{"formula": "Hf2TiO6", "sg": "Immm", "xc": "PBEsol", "heat of formation [eV/atom]": -3.4}
{"formula": "KSrVO4", "sg": "P212121", "xc": "PBE+U", "heat of formation [eV/atom]": -2.8}
{"formula": "LiMnPO4", "sg": "P-421m, tetragonal", "xc": "revPBE", "remark": "not the ground state", "heat of formation [eV/atom]": -2.0}
{"formula": "SiGa", "sg": "I-4m2, tetragonal", "xc": "PET-OMat-S (machine-learned potential)", "heat of formation [eV/atom]": 0.3}
{"formula": "LuFeBC", "sg": "P4mm", "xc": "MACE-MPA-0 (machine-learned potential)", "heat of formation [eV/atom]": -0.2}
{"formula": "Ni2CuSn", "sg": "Pm-3m, cubic", "xc": "PBE", "heat of formation [eV/atom]": 0.0}
{"formula": "TaV2 Laves phase", "sg": "Fd-3m, cubic", "xc": "rVV10", "remark": "doubtful: it includes the strain energy of another functional's geometry", "heat of formation [eV/atom]": -0.1}
{"formula": "LiSbSe2", "sg": "Cmme", "xc": "LDA", "remark": "doubtful: it includes the strain energy of another functional's geometry", "heat of formation [eV/atom]": -0.7}
{"formula": "IrRu3", "sg": "R-3m, rhombohedral", "xc": "PBEsol", "remark": "doubtful: it includes the strain energy of another functional's geometry", "heat of formation [eV/atom]": 0.1}
{"formula": "Al2AsSb", "sg": "R3m, rhombohedral", "xc": "MACE-MPA-0+D3(BJ) (machine-learned potential)", "heat of formation [eV/atom]": -0.2}
{"formula": "PbC3O8", "sg": "Immm", "xc": "PBE", "remark": "doubtful: it includes the strain energy of another functional's geometry", "heat of formation [eV/atom]": 0.4}
{"formula": "PbSnF4", "sg": "C2221, orthorhombic", "case": "starting from the C2221 structure, form 1", "xc": "r2SCAN", "remark": "doubtful: it includes the strain energy of another functional's geometry", "heat of formation [eV/atom]": -2.4}
{"formula": "Ti2SnMoS8", "sg": "P3m1, trigonal", "xc": "optB88-vdW", "remark": "doubtful: it includes the strain energy of another functional's geometry", "heat of formation [eV/atom]": -0.9}
{"formula": "W3TiS4Se4", "sg": "P-6m2, hexagonal", "xc": "SevenNet-0 (machine-learned potential)", "remark": "doubtful: it includes the strain energy of another functional's geometry", "heat of formation [eV/atom]": -0.8}
{"formula": "Zr4HgGeC2", "sg": "P-6m2", "xc": "r²SCAN+rVV10", "remark": "doubtful: it includes the strain energy of another functional's geometry", "heat of formation [eV/atom]": -0.9}
{"formula": "B2 AuZn", "sg": "Pm-3m, cubic", "xc": "r2SCAN", "heat of formation [eV/atom]": -0.2, "measured": "formation enthalpy = -46.1 kJ/mol, or -0.239 eV/atom (298 K)"}
{"formula": "CdGe2Cl6", "sg": "P-3m1", "xc": "rVV10", "heat of formation [eV/atom]": -1.1}
{"formula": "Ga2AlSb3", "sg": "P3m1, trigonal", "xc": "rVV10", "remark": "doubtful: it includes the strain energy of another functional's geometry", "heat of formation [eV/atom]": -0.1}
{"formula": "wurtzite AlSb", "sg": "P63mc, hexagonal", "case": "Cmc21 symmetry before relaxation", "xc": "SevenNet-0 (machine-learned potential)", "heat of formation [eV/atom]": -0.2, "measured": "AlSb (F-43m): formation enthalpy = -50.4 kJ/mol (298 K, tabulated standard enthalpy)"}
{"formula": "MnCoPt3Pd3", "sg": "P-4m2, tetragonal", "xc": "r2SCAN", "remark": "doubtful: it includes the strain energy of another functional's geometry", "heat of formation [eV/atom]": -0.3}
{"formula": "CdSiS2", "sg": "P-6m2, hexagonal", "xc": "rev-vdW-DF2", "heat of formation [eV/atom]": -0.3}
{"formula": "CdMnTe2", "sg": "Pm, monoclinic", "xc": "rSCAN", "remark": "doubtful: it includes the strain energy of another functional's geometry", "heat of formation [eV/atom]": -0.6}
{"formula": "BaCaZr2O6", "sg": "I-42m, tetragonal", "xc": "PBEsol", "heat of formation [eV/atom]": -3.4}
{"formula": "RuPt2Ni2Si4", "sg": "P3m1, trigonal", "xc": "MACE-MPA-0 (machine-learned potential)", "heat of formation [eV/atom]": -0.3}